Within optB88-vdW, 24R-silicon carbide (space group R3m, #160) (ε_biax = +3% in the (0001) plane) is found to have a hole eff. mass (directional harmonic avg.) of 0.530 m₀. Measurements on unstrained SiC (alpha, wurtzite, P63mc) find a hole mass of 1 m_e (300 K). Within rev-vdW-DF2, Ge2Ga2O5 (space group P-3m1) is found to have a hole eff. mass (directional harmonic avg.) of 1.075 m₀. orthorhombic SrCaPI (space group Pmm2, #25) was studied in PBEsol, where its lattice parameter along the a axis equals 4.674 Å, its cell length b equals 4.772 Å, its length of lattice vector c equals 7.401 Å, its density ρ equals 2.873 g cm⁻³ and its nearest-neighbor distance averaged over all atoms equals 2.860 Å. Within PBE, rhombohedral Sn3PtS7Se (space group R3m, #160) (remark: doubtful) is found to have an electron band mass of 0.52 m₀. monoclinic ordered Sc0.5Ga0.5N (space group Cm, #8) (ε_biax = -2.25% in the (001) plane) was studied in LDA, where its largest Sc–ligand distance in the first coordination shell equals 2.131 Å and its out-of-plane strain normal to (001) equals 1.611 %. monoclinic Ga5AlN6 (space group Cm, #8) was studied in PET-OMAD-S (machine-learned potential) (remark: without LO-TO splitting), where its highest optical phonon frequency at Γ equals 718 cm⁻¹. Within r2SCAN+D3(BJ), tetragonal KLiSe (space group P4/nmm, #129) (remark: without LO-TO splitting) is found to have a highest optical phonon frequency at Γ of 382 cm⁻¹. cubic tetracobalt nitride (Co4N) (space group Pm-3m, #221) (uniaxial strain ∥ [111]: +1.6%) was studied in LDA, where its average DOS within approximately ±0.2 eV of the Fermi level equals 1.396 states/eV per atom, its spin polarization near the Fermi level equals -72.71 % and its largest local magnetic moment (spin contribution) equals 1.849 Bohr magnetons. In experiments on Co4N (Pm-3m), the ordered moment is 1.75 μB (film, for Co, 17 K, polarised neutron reflectivity at 0.5 T). Within GFN1-xTB (tight binding), trigonal titanium(IV) sulfide (TiS2) (space group P-3m1, #164) (ε_biax = +0.5% in the (0001) plane) (remark: doubtful: it relaxed to a cell whose proportions differ from the given one's by over 8%) is found to have a minimum optical phonon frequency ω_min at the Γ point (imaginary modes negative) of 220.9 cm⁻¹. Within SevenNet-l3i5 (machine-learned potential), fluorite-type cobalt disilicide (ε_biax = +1% in the (001) plane) is found to have a strain-induced change in total energy of 0.730 meV atom⁻¹ and a mean biaxial stress (tension positive) of 0.959 GPa. Within PBE, Ba3CdP2O (space group P4/mmm) is found to have an average volume per atom of 33 A^3/atom. Within rev-vdW-DF2, monoclinic ordered Sn0.25Ge0.75S0.5Se0.5 (space group Pm, #6) (ε_biax = -0.8% in the (001) plane) is found to have an average volume per atom of 23 A^3/atom. monoclinic MgHg5S3Se3 (space group Pm, #6) was studied in MACE-MPA-0 (machine-learned potential), where its formation enthalpy equals -0.4 eV/atom. Within SevenNet-l3i5 (machine-learned potential), orthorhombic ordered Ta0.25Nb0.75As0.5P0.5 (space group Pmm2, #25) is found to have an average volume per atom of 17 A^3/atom. Within AM05, LuFe6Ge3Si3 (space group P-6m2) (no spin) is found to have a theoretical energy band gap of 0.0 eV. triclinic YW6P4Cl4 (space group P-1, #2) (uniaxial strain ∥ [010]: -2.4%) was studied in PBE, where its lattice parameter along the a axis equals 6.579 Å, its cell length b equals 6.408 Å, its length of lattice vector c equals 6.607 Å, its density ρ equals 8.719 g cm⁻³, its nearest-neighbor distance averaged over all atoms equals 2.476 Å and its minimum first-shell distance around W equals 2.430 Å. rock salt yttrium mononitride (space group Fm-3m, #225) was studied in GW (G0W0@LDA), where its theoretical energy band gap equals 0.8 eV. Measurements on it find a band gap of 1.5 eV. Within rev-vdW-DF2, orthorhombic Ge2O3 (space group Cmcm, #63) (remark: without LO-TO splitting) is found to have a highest optical phonon frequency at Γ of 651 cm⁻¹. Within r2SCAN, SrAu2 (space group P6/mmm) (-1.5% biaxial strain in the (0001) plane) is found to have a minimum optical phonon frequency ω_min at the Γ point (imaginary modes negative) of 44.33 cm⁻¹. Within PBE+D3(BJ), monoclinic ScTaSb2Cl2 (space group P2/m, #10) (at p = 2 GPa) is found to have an average volume per atom of 22 A^3/atom. monoclinic AgCuPdSn (space group Pm, #6) was studied in r2SCAN+rVV10 (remark: doubtful: it includes the strain energy of another functional's geometry), where its formation enthalpy equals -0.2 eV/atom. Within PBEsol, Zn2GaIn3O8 (space group R-3m) (+1.2% biaxial strain in the (0001) plane) is found to have an average volume per atom of 12 A^3/atom. Within PBE+D3, trigonal ordered CdSe0.5Te0.5 (space group P3m1, #156) (ε_biax = +3% in the (0001) plane) is found to have a minimum optical phonon frequency ω_min at the Γ point (imaginary modes negative) of 24.90 cm⁻¹. Within CHGNet 0.3.0 (machine-learned potential), cubic zirconium oxysulfide is found to have a polycrystalline longitudinal sound velocity of 5.219 km s⁻¹, a transverse sound velocity v_t of the polycrystalline aggregate of 1.732 km s⁻¹ and a Debye temperature (elastic) of 232.7 K.